DFT results

HSE06 gives MgSe [R3m, No. 160] (+2% uniaxial strain along [1-100]) a theoretical Eg of 3.56 eV. In experiments on unstrained MgSe (zinc blende, F-43m), the band gap is 4.05 eV (300 K).
HSE06 gives GaIr2Mn [P4/mmm, No. 123] a net spin moment of 1.12 μB per atom.
r2SCAN predicts that CaLi2SiSTe3 [Cm] has a hole effective mass (harmonic mean over directions) of 0.621 m_e.
r2SCAN predicts that Ni2SbSn [P-6m2, No. 187] (+1.2% biaxial strain in the (0001) plane) has an a of 3.985 Å, a cell length c of 5.008 Å, a calculated density of 8.626 g/cc, an average nearest-neighbour interatomic distance of 2.549 Å, a distance from tin to the closest atom in its first coordination shell of 2.626 Å and a longest center-to-vertex distance in the Sn coordination polyhedron of 2.626 Å.
HSE06 gives AlAs4Ga2Y [I-42m, No. 121] a theoretical Eg of 1.46 eV.
r2SCAN gives IrVZr [Imma, No. 74] a theoretical Eg of 0.00 eV.
PBEsol predicts that ordered Ga0.5Al0.5P0.5Sb0.5 [Pmm2, No. 25] (+2% biaxial strain in the (010) plane) has a volume of 25.0 Å3/atom.
PBEsol gives Sr6Mg3Zn2Cu [Cmmm] an incompressibility of 25 GPa.
LDA (VWN) gives CdTi4 [Fmmm, No. 69] a DOS within ~0.4 eV of EF of 1.211 states/eV per atom.
HSE06 gives ordered Ge0.5Si2Sn0.5C2 [I-4, No. 82] a conduction-band effective mass of 0.28 m_e.
LDA gives NbPt2S5Se [P3m1] (remark: doubtful: it includes the strain energy of another functional's geometry) a formation enthalpy of -0.68 eV atom⁻¹.
WC predicts that AgAlTa [I4mm, No. 107] has a theoretical Eg of 0.00 eV.
PBEsol predicts that AuSiSr [I-4m2, No. 119] has a DOS within ~0.2 eV of EF of 0.537 states/eV per atom, an arithmetic mean of the Voigt and Reuss shear moduli of 29.11 GPa, a VRH Young's modulus of 76.46 GPa, an elastic constant C11 of 99.39 GPa, an elastic constant C12 of 36.80 GPa and an elastic constant C13 of 56.27 GPa.
r²SCAN+rVV10 gives ordered CdS0.6Se0.2Te0.2 [R3m, No. 160] a theoretical Eg of 0.20 eV.
LDA gives Ag2BeS4Ti [I-42m, No. 121] (remark: doubtful) a mean high-frequency relative permittivity of 9.537 and an isotropically averaged refractive index n(λ → ∞) of 3.088.
HISS gives Co2SiZn2 [P-3m1, No. 164] a DOS within ~0.2 eV of EF of 0.318 states/eV per atom, an arithmetic mean of the Voigt and Reuss shear moduli of 64.55 GPa, a VRH Young's modulus of 171.3 GPa, an elastic constant C11 of 269.9 GPa, an elastic constant C12 of 165.4 GPa and an elastic constant C13 of 88.99 GPa.
r2SCAN predicts that CuAu-ordered CuInS2 [P-4m2] (+1% biaxial strain in the (100) plane) (remark: without LO-TO splitting) has a highest-frequency Γ mode without LO–TO splitting of 301 cm-1. In the lab, unstrained CuInS2 (I-42d) shows a highest zone-centre phonon of 328 cm⁻¹ (infrared spectroscopy).
LDA gives HgNa2S2Se2Si [Fmm2, No. 42] a volume of 25.0 Å3/atom.
r²SCAN+rVV10 predicts that C2MoNbW2 [Pm, No. 6] has a DOS within ~0.2 eV of EF of 0.388 states/eV per atom.
DD-PBE0 predicts that NbO5V [Ama2, No. 40] (+2.4% biaxial strain in the (001) plane) has a theoretical Eg (direct) of 4.557 eV.
AM05 predicts that Ir3Mo [P6_3/mmc, No. 194] has a DOS within ~0.2 eV of EF of 0.575 states/eV per atom.
MS0 gives AuInSn [P4/nmm, No. 129] a formation enthalpy of -0.16 eV atom⁻¹.
HSE06 gives Al4As5B [R3m, No. 160] a theoretical Eg (direct) of 1.038 eV and a hole effective mass (harmonic mean over directions) of 0.231 m_e.
DD-RSH-CAM predicts that BCl2KS3Zn2 [R32, No. 155] has a theoretical Eg (direct) of 5.543 eV.